Simulation summary

Within DFT (r2SCAN), CaVO3F in Pnma, orthorhombic is found to have a computed E_g (direct) of 3.21 eV.

Within hybrid DFT (HSE06), alpha-trizinc divanadate is found to have a computed E_g (direct) of 4.41 eV. Experiment gives Zn3V2O8 (Cmce) a band gap of 2.96 eV (powder, UV-vis absorption edge with integrating sphere).

Within hybrid DFT (HSE06), Cd4TeSeS2 in I-42m is found to have a computed E_g (direct) of 1.59 eV.

Bi2CuGaO6 in R3, rhombohedral was studied in hybrid DFT (HSE06), where its computed E_g (direct) equals 1.60 eV and its D_calc equals 8.95 g/cm³.

Within hybrid DFT (HSE06), cubic boron monoarsenide in F-43m, cubic is found to have a computed E_g (direct) of 4.11 eV. Measurements on it find a smallest direct gap of 4.12 eV (zinc blende, 300 K, spectroscopic ellipsometry).

CoSn2O2F3 in P21/c, monoclinic was studied in r2SCAN+U+rVV10, where its computed E_g (direct) equals 2.22 eV.

Within hybrid DFT (HSE06), tellurium(IV) oxide in P21/m, monoclinic is found to have a computed E_g (direct) of 3.75 eV. Measurements on TeO2 (alpha-TeO2 (paratellurite), P41212) find a smallest direct gap of 3.79 eV (powder, diffuse reflectance spectroscopy).

Ba2Ge2Bi in P21/c was studied in DFT (r2SCAN), where its computed E_g (direct) equals 0.71 eV.

Within hybrid DFT (HSE06), CaV2TcO8 in C2/m, monoclinic is found to have a computed E_g (direct) of 2.92 eV, a D_calc of 3.67 g/cm³ and a decomposition energy ΔE_d (compound minus competing phases) of -2 meV/atom.

La3Sc2AlO9 in P-1 was studied in hybrid DFT (HSE06), where its computed E_g (direct) equals 5.91 eV.

GeSeS3 in Pbcm was studied in r2SCAN+rVV10, where its computed E_g (direct) equals 1.88 eV.

Na15Nd12Bi7O36 in P1, triclinic was studied in hybrid DFT (HSE06) (remark: 4f levels left out), where its computed E_g (direct) equals 2.79 eV and its computed electronic band gap E_g with SOC included equals 2.43 eV.

Within DFT (r2SCAN), Al6O8(O2) in C2/m, monoclinic is found to have a computed E_g (direct) of 3.39 eV.

Within hybrid DFT (HSE06), Mn2O(AsO4) in C2/c, monoclinic is found to have a computed E_g (direct) of 2.02 eV.

LaYCrO6 in P-1, triclinic was studied in DFT (r2SCAN), where its computed E_g (direct) equals 2.15 eV.

Within HSE06+D3, NbSeO4 in P1, triclinic is found to have a computed E_g (direct) of 1.21 eV and a D_calc of 4.25 g/cm³.

Within hybrid DFT (HSE06), CsLi2As in I41/amd, tetragonal is found to have a computed E_g (direct) of 1.25 eV.

ThVN3 in R3c was studied in hybrid DFT (HSE06), where its computed E_g (direct) equals 2.13 eV.

Within DFT (r2SCAN), Cm2Zr2O7 in Fd-3m, cubic is found to have a computed E_g (direct) of 2.91 eV.

Within hybrid DFT (HSE06), CsFeTe2 in I-4m2, tetragonal is found to have a computed E_g (direct) of 1.29 eV and a computed electronic band gap E_g with SOC included of 0.98 eV.

Within r2SCAN+rVV10, Sc2S5 in P-1, triclinic is found to have a computed E_g (direct) of 1.23 eV.

Zr2P3NO13 in Cc, monoclinic was studied in hybrid DFT (HSE06), where its computed E_g (direct) equals 3.02 eV and its computed electronic band gap E_g with SOC included equals 3.01 eV.

Within hybrid DFT (HSE06), Ba2PI in R-3m is found to have a computed E_g (direct) of 1.98 eV.

Within r2SCAN+U, InGaV2O6 in Pnma, orthorhombic is found to have a computed E_g (direct) of 1.55 eV.